Task: estimate the G0W0 with spin-orbit coupling result for monoclinic Cs2GeTeS2 (space group C2/m).
Answer: computed Eg 3.38 eV

Task: estimate the DFT (r2SCAN) result for trigonal BeAs9 (space group P3m1).
Answer: computed Eg 0.00 eV

Task: estimate the DD-r²SCANH with spin-orbit coupling result for trigonal calcium metatantalate (CaTa2O6) (space group P-31m).
Answer: computed Eg 6.95 eV
When CaTa2O6 (phase not stated) is measured, the band gap is 4.0 eV.

Q: What does hybrid DFT (HSE06) give for hexagonal CsScO2 (space group P6_3/mmc)?
A: The computed Eg is 3.82 eV.

Task: estimate the hybrid DFT (HSE06) result for trigonal HfSb2O6 (space group P3).
Answer: computed Eg 2.90 eV

Q: What does rev-vdW-DF2 give for rhombohedral ZrGeO3 (space group R-3)?
A: The computed Eg is 2.14 eV.

Q: What does r²SCAN+rVV10 give for trigonal BaGaGeH (space group P3m1)?
A: The computed Eg is 0.40 eV.

Q: What does hybrid DFT (HSE06) give for RbZnPO4 (space group P21)?
A: The computed Eg is 5.74 eV.

Task: estimate the hybrid DFT (HSE06) result for trigonal Rb2AgRhI6 (space group P-3m1).
Answer: computed Eg 1.63 eV

Q: What does hybrid DFT (HSE06) give for triclinic In2SiS3 (space group P-1)?
A: The computed Eg is 1.80 eV.

Task: estimate the hybrid DFT (HSE06) result for T2-MgAl2C2.
Answer: computed Eg 2.49 eV

Task: estimate the hybrid DFT (HSE06) result for LiSr2CuAs2 (space group Pmmn).
Answer: computed Eg 1.19 eV

Task: estimate the hybrid DFT (HSE06) result for monoclinic BaBr2O4 (space group C2/m).
Answer: computed Eg 3.58 eV

Q: What does DD-RSH-CAM give for brucite (magnesium hydroxide)?
A: The computed Eg is 9.29 eV.

Task: estimate the r²SCAN+rVV10 result for orthorhombic sodium tetrabromoaluminate (NaAlBr4) (space group P2_12_12_1).
Answer: computed Eg 4.81 eV

Task: estimate the DFT (r2SCAN) result for hexagonal Th3Pd5 (space group P-62m).
Answer: computed Eg 0.00 eV

Q: What does hybrid DFT (HSE06) give for hexagonal Ra10V6O25 (space group P-6)?
A: The computed Eg is 3.26 eV.

Task: estimate the hybrid DFT (HSE06) result for cubic CsTlCl2 (space group Fm-3m).
Answer: computed Eg 4.88 eV

Task: estimate the r²SCAN+rVV10 result for monoclinic Li2BaCdAs2 (space group P2_1/c).
Answer: computed Eg 1.08 eV

Q: What does hybrid DFT (HSE06) give for tetragonal Zn2NCl (space group I-42d)?
A: The computed Eg is 3.17 eV.
When Zn2NCl (Pna21) is measured, the band gap is 3.21 eV.

Task: estimate the hybrid DFT (HSE06) result for β-platinum(II) iodide (space group P2_1/c).
Answer: computed Eg 2.07 eV

Task: estimate the hybrid DFT (HSE06) result for CsTeO3 (space group Fm-3m).
Answer: computed Eg 0.45 eV

Task: estimate the r²SCAN+rVV10 result for rhombohedral barium tetraborate (BaB4O7) (space group R-3).
Answer: computed Eg 4.86 eV

Q: What does DFT (r2SCAN) give for orthorhombic CsLiBaPbO4 (space group Cmc2_1)?
A: The computed Eg is 2.04 eV.

Task: estimate the r²SCAN+rVV10 result for tetragonal Pd6TlTe2 (space group I4mm).
Answer: computed Eg 0.00 eV

Task: estimate the hybrid DFT (HSE06) result for Ag2BrCl (space group P4/mmm).
Answer: computed Eg 1.95 eV

Task: estimate the r²SCAN+rVV10 result for Sc2PCl2 (space group P-3m1).
Answer: computed Eg 0.00 eV

Task: estimate the r²SCAN+rVV10 result for Ba3HfBi5 (space group P63/mcm).
Answer: computed Eg 0.00 eV

Q: What does hybrid DFT (HSE06) give for TlFeS2 (space group C2/m)?
A: The computed Eg is 2.18 eV.

Q: What does r²SCAN+rVV10 give for Na3VTe4 (space group I-43m)?
A: The computed Eg is 0.29 eV.

Task: estimate the r²SCAN+rVV10 result for tetragonal HgCdSiTe4 (space group P-42_1m).
Answer: computed Eg 1.46 eV

Q: What does DFT (r2SCAN) give for Sb5Te4 (space group C2/m) (no spin)?
A: The computed Eg is 0.00 eV.